## HfSe4Zr (P-3m1)
PBE+D3(BJ) results
remark: without LO-TO splitting
top zone-centre optical mode: 259 cm-1

## HfZrGeO6 (P3m1)
MACE-MPA-0 (machine-learned potential) results
remark: without LO-TO splitting
top zone-centre optical mode: 584 cm-1

## BiLuOS2 (P4/nmm)
MACE-MPA-0+D3(BJ) (machine-learned potential) results
remark: without LO-TO splitting
top zone-centre optical mode: 479 cm-1

## CaMn2Sb2 (P-3m1)
DFT-PBE results
remark: without LO-TO splitting
top zone-centre optical mode: 217 cm-1

## AgTa4 (I4/mmm)
EAM (force field) results
remark: without LO-TO splitting
top zone-centre optical mode: 156 cm-1

## MoS6Ta3 (R3)
PET-OMAD-S (machine-learned potential) results
remark: without LO-TO splitting
top zone-centre optical mode: 455 cm-1

## marcasite-type osmium diphosphide, +1.6% uniaxial strain along [010], other dimensions held
DFT-PBE results
remark: without LO-TO splitting
top zone-centre optical mode: 508 cm-1

## zinc-blende TaN (F-43m)
SevenNet-0 (machine-learned potential) results
remark: without LO-TO splitting
top zone-centre optical mode: 201 cm-1

## GeSi3O8 (Immm), at 8 GPa
rigid-ion Morse (force field) results
remark: without LO-TO splitting
top zone-centre optical mode: 1069 cm-1

## Cl4LiNa3 (P-43m)
DFT-PBEsol results
remark: without LO-TO splitting
top zone-centre optical mode: 315 cm-1

## HfMn2O9Sr3 (P4/mmm)
CHGNet 0.3.0 (machine-learned potential) results
remark: not the ground state; without LO-TO splitting
top zone-centre optical mode: 678 cm-1

## chalcopyrite silver aluminium selenide (I-42d)
DFT-PBE results
remark: without LO-TO splitting
top zone-centre optical mode: 343 cm-1

## wurtzite indium(III) antimonide (P63mc), +1.5% uniaxial strain along [1-100], other dimensions held
DFT-PBEsol results
remark: without LO-TO splitting
top zone-centre optical mode: 171 cm-1
experiment: unstrained InSb (F-43m): highest zone-centre phonon = 184.8 cm⁻¹

## delta-vanadium mononitride
DFT (LDA) results
remark: without LO-TO splitting
top zone-centre optical mode: 414 cm-1

## Al3As2Ga3N4 (Pmm2)
PET-OMat-S (machine-learned potential) results
remark: without LO-TO splitting
top zone-centre optical mode: 604 cm-1

## Al4PAs3 (P-4m2)
PET-MAD-S 1.6 (machine-learned potential) results
remark: without LO-TO splitting
top zone-centre optical mode: 437 cm-1

## CdNaP (P63mc)
PET-OMAD-S+D3(BJ) (machine-learned potential) results
remark: without LO-TO splitting
top zone-centre optical mode: 287 cm-1

## CO2Ti2 (I-4m2)
PBE+D3(BJ) results
remark: without LO-TO splitting
top zone-centre optical mode: 723 cm-1

## isoferroplatinum (FePt3)
DFT-PBEsol results
remark: not the ground state; without LO-TO splitting
top zone-centre optical mode: 194 cm-1

## TiS2 (P-3m1), +1.2% biaxial strain in the (0001) plane
GFN1-xTB (tight binding) results
remark: doubtful: it relaxed to a cell whose proportions differ from the given one's by over 8%; without LO-TO splitting
top zone-centre optical mode: 308 cm-1

## BaN3Sn (Pm-3m), at 1.5 GPa
DFT-r2SCAN results
remark: without LO-TO splitting
top zone-centre optical mode: 661 cm-1

## KGaHg2 (F-43m)
WC results
remark: without LO-TO splitting
top zone-centre optical mode: 161 cm-1

## GeSiO4 (Cmmm), on the lattice of SnSiO4
MACE-MPA-0 (machine-learned potential) results
remark: without LO-TO splitting
top zone-centre optical mode: 721 cm-1

## C15 Al2Ca (Fd-3m)
PBE+D4 results
remark: without LO-TO splitting
top zone-centre optical mode: 354 cm-1

## BBa3O3P (P63/mmc), +2% biaxial strain in the (0001) plane
DFT-r2SCAN results
remark: without LO-TO splitting
top zone-centre optical mode: 1176 cm-1

## AlLi (P-6m2), on the lattice of AlZn
DFT-PBEsol results
remark: without LO-TO splitting
top zone-centre optical mode: 420 cm-1

## wurtzite AlN (P63mc), +2% biaxial strain in the (0001) plane
DFT-r2SCAN results
remark: without LO-TO splitting
top zone-centre optical mode: 725 cm-1
experiment: AlN (F-43m): highest zone-centre phonon = 646 cm⁻¹ (film, infrared spectroscopic ellipsometry)

## In2SeTe, 2D sheet, +2.25% biaxial strain in its plane
PET-OMat-S (machine-learned potential) results
remark: without LO-TO splitting
top zone-centre optical mode: 193 cm-1

## Au2PbSnTe4 (I-4)
PET-OMAD-S (machine-learned potential) results
remark: without LO-TO splitting
top zone-centre optical mode: 155 cm-1

## hexagonal WSi2 (P6222), +2.4% biaxial strain in the (0001) plane
DFT-PBE results
remark: without LO-TO splitting
top zone-centre optical mode: 411 cm-1
experiment: WSi2 (I4/mmm): highest zone-centre phonon = 450 cm⁻¹ (film, Raman scattering)

## zinc(II) oxide
DFT-PBE results
remark: without LO-TO splitting
top zone-centre optical mode: 511 cm-1
experiment: highest zone-centre phonon = 552 cm⁻¹ (the silent B1 mode, at 10 K, by inelastic neutron scattering, on a single crystal)

## AgKNa4Sb2 (R-3m)
SevenNet-0+D3(BJ) (machine-learned potential) results
remark: without LO-TO splitting
top zone-centre optical mode: 204 cm-1